We ran r2SCAN meta-GGA on the gallium niobium oxide GaNbO4 [Cmmm] and found that its formation energy per atom is -2.53 eV per atom.
We ran r2SCAN, against HSE06's band edges on the bromine interstitial in barium strontium oxide BaSrO2 [R-3m] and found that its donor ionization energy ΔE_D from the conduction band edge is 2.16 eV and its depth of the deepest CTL from the closest band edge is 1.91 eV.
When Sr5La5CuNi4O20 [P1] is calculated with r2SCAN meta-GGA, the V/N is 13.0 Å^3/atom.
When the phosphorus interstitial in nickel silicide Ni3Si2 [Cmcm] is calculated with r2SCAN meta-GGA, the relaxation volume of one P interstitial is 14.3 Å³ and the change in total cell magnetisation on addition of one phosphorus atom is 0.00 μ_B.
When the calcium zinc nitride CaZn2N2 [P-3m1] is calculated with HSE06 hybrid DFT, the calculated minimum direct energy gap is 1.89 eV. As measured, it has a band gap of 1.9 eV (crystalline CaZn2N2, powder, 300 K, optical absorption).
When intermetallic TiNb4In [Cm] is calculated with r2SCAN meta-GGA, the net magnetization is 0.00 Bohr magnetons per atom.
We ran r2SCAN meta-GGA on ScCrO3 [Pnma] and found that its largest atomic magnetic moment is 2.32 μ_B, its magnetic polarization J is 0.00 T and its lowest energy among non-FM spin configurations, referenced to FM is -22 meV per magnetic atom. As measured, it has an ordered moment of 2.7 μB (for Cr, at 1.5 K, by neutron diffraction, on a powder).
When SnGe3 [P-4m2] is calculated with r2SCAN meta-GGA, the area fraction of {001} facets in the Wulff shape is 0.0 %.
When the manganese platinum germanide MnPt7Ge2 [I4/mmm] is calculated with r2SCAN meta-GGA, the net magnetization is 0.00 Bohr magnetons per atom.
When o-TmMnO3 is calculated with r2SCAN+U, the mass density is 8.20 g/cm3 and the ΔE vs. competing phases is 30 meV per atom.
We ran the study of adsorption in HSE06+D4 (starting from r2SCAN's structures) on the (100) surface of AgS2 [Pa-3] and found that its E_ads of CO (HSE06+D4) is -0.65 eV.
When B2 PdIn is calculated with r2SCAN meta-GGA, the average energy of a set of vacancies is 0.31 eV.
When interstitial C in ZnBe3O4 [I-42m] is calculated with r2SCAN meta-GGA, the binding energy of an extra carbon atom to the host lattice is -7.19 eV, the relaxation volume of one C interstitial is 12.0 Å³ and the change in total cell magnetisation on addition of one carbon atom is 2 μ_B.
We ran r2SCAN meta-GGA on a cubic TiS2(100) slab [Fd-3m] (remark: on (100), nearest to S and Ti) and found that its E_a(H2* dissociation, r2SCAN) is 0.94 eV, its E_a(H2(g) dissociative adsorption, r2SCAN) is 0.83 eV, its final-state energy for H2 dissociation onto adjacent sites (r2SCAN) is 0.72 eV and its r2SCAN saddle-point energy for H2 dissociation is 0.83 eV.
When Dy3TeSe2 [Immm] is calculated with r2SCAN+rVV10 (remark: 4f moments left out), the net magnetization is 0.00 Bohr magnetons per atom.
When the (31-1) surface of Zr4N3 [C2/m] is calculated with RPBE, the RPBE adsorption energy of H is -0.55 eV, the adsorption energy of OH calculated with the RPBE functional is -1.492 eV and the RPBE-calculated ΔE_ads(H) − ΔE_ads(OH) is 0.94 eV.
When CdAl4Sb4S [R3m] is calculated with a calculation of effective masses (r2SCAN on HSE06's structure, without spin-orbit coupling), the minimum directional electron effective mass is 0.15 m₀, the electron effective mass in the heaviest direction is 0.24 m₀, the electron DOS mass is 0.19 m₀, the CB to CB+1 separation ΔE at the CBM k-point is 0.87 eV, the minimum interband spacing to the next-higher band over near-edge electron states is 0.77 eV and the energy separation between the CBM and the opposite-spin conduction band edge is 0.00 eV.
We ran DFT (PBEsol) on the barium aluminum selenide BaAl4Se7 [Pc] and found that its net magnetization is 0.00 Bohr magnetons per atom.
We ran HSE06+D3 on Sn(SCN)F [Pnma] and found that its formation energy per atom is -0.57 eV per atom.
When the neon interstitial in theta-TaN [P-6m2] is calculated with r2SCAN meta-GGA, the binding energy of an extra neon atom to the host lattice is -10.77 eV, the relaxation volume of one Ne interstitial is 12.5 Å³ and the change in total cell magnetisation on addition of one neon atom is 0.00 μ_B.
We ran r2SCAN meta-GGA on CaSe3 [P-421m] and found that its V/N is 24.2 Å^3/atom.
When the bismuth magnesium sulfide Bi2MgS4 [Fd-3m] is calculated with HSE06 hybrid DFT, the calculated minimum direct energy gap is 2.87 eV and the bandgap calculated with spin–orbit coupling (SOC) is 1.78 eV.
We ran r2SCAN meta-GGA on SrYNi2P2 [P63/mmc] and found that its mass density is 5.39 g/cm3, its ΔE vs. competing phases is 14 meV per atom, its cohesive energy of the solid is 4.82 eV per atom and its electronic density of states at the Fermi level N(E_F) is 0.30 per eV per atom.
When the silicon interstitial in bromellite (BeO) is calculated with r2SCAN, against HSE06's band edges, the donor ionization energy ΔE_D from the conduction band edge is 3.91 eV, the acceptor ionization energy is 6.59 eV and the depth of the deepest CTL from the closest band edge is 4.56 eV.
When the (211) surface of Ba3InN [P4/mbm] is calculated with r2SCAN meta-GGA, the surface energy γ is 0.31 J/m².
We ran HSE06 hybrid DFT on the palladium fluoride Pd2F5 [P-1] and found that its calculated minimum direct energy gap is 2.37 eV.
When InSiTe3 [P-31m] is calculated with r2SCAN meta-GGA, the calculated VBM–CBM gap is 0.79 eV.
When Al4GeO8 [C2/m] is calculated with HSE06 hybrid DFT, the total (electronic + ionic) dielectric constant is 8.3.
We ran r2SCAN meta-GGA on Ti3GeN [Cmcm] and found that its B_0 is 180 GPa.
We ran r2SCAN meta-GGA on B11 TiAu [P4/nmm] and found that its area fraction of {001} facets in the Wulff shape is 17.9 %.
We ran DFT (PBEsol) on the neon interstitial in tungsten carbide W2C [Pbcn] and found that its binding energy of an extra neon atom to the host lattice is -7.53 eV, its relaxation volume of one Ne interstitial is 10.6 Å³ and its change in total cell magnetisation on addition of one neon atom is 0.00 μ_B.
When the fluorine interstitial in strontium tin oxide Sr2SnO4 [Cmce] is calculated with r2SCAN, against HSE06's band edges, the acceptor ionization energy is 1.64 eV and the depth of the deepest CTL from the closest band edge is 1.64 eV.